Calculated properties

Compound & Symmetry & Case & Method & Remark & Calculated band gap [eV] & lab value \\
\hline
tetragonal FSeY & P4/nmm & - & PBEsol & - & 0.82 & - \\
tetragonal AsGaInSb & P$\bar{4}$m2 & - & r²SCAN & - & 0.00 & - \\
monoclinic Ge$_{3}$O$_{8}$Ti & C2/m & - & rVV10 & - & 1.71 & - \\
orthorhombic Au$_{2}$KRbSSe & Amm2 & under biaxial strain of +1% in the (001) plane & rev-vdW-DF2 & - & 1.79 & - \\
Cs₂NaAsBr₆ & Fm3̄m & - & sX-LDA & - & 2.86 & - \\
orthorhombic Mg$_{3}$O$_{4}$Zn & Pmm2 & under biaxial strain of +1.5% in the (001) plane & WC & - & 1.84 & - \\
GaAl3N4 & P3m1 & +0.75% uniaxial strain along [0001] & DSH & - & 5.28 & GaAl3N4 (alloy, P63mc): band gap 5.2 eV (film, doped, 295 K, photoluminescence) \\
cubic Mo$_{3}$P & Pm$\bar{3}$n & - & TM & - & 0.00 & Mo3P (I-42m): band gap 0 eV (a metal, no gap) \\
Ba2MgCaSe4 & P2/m & - & WC & - & 1.71 & - \\
tetragonal TaTi$_{3}$ & I4/mmm & using the TaAl$_{3}$ cell parameters & PBEsol+SOC & - & 0.00 & unstrained TaTi3 (phase not stated): band gap 0 eV (a metal, no gap) \\
monoclinic Al$_{2}$SSe$_{2}$ & Cc & - & PBEsol & - & 2.51 & - \\
CdIn2GeN4 & I-42m & - & PBEsol & doubtful: the gap is so narrow that the bands may be crossed or inverted & 0.11 & - \\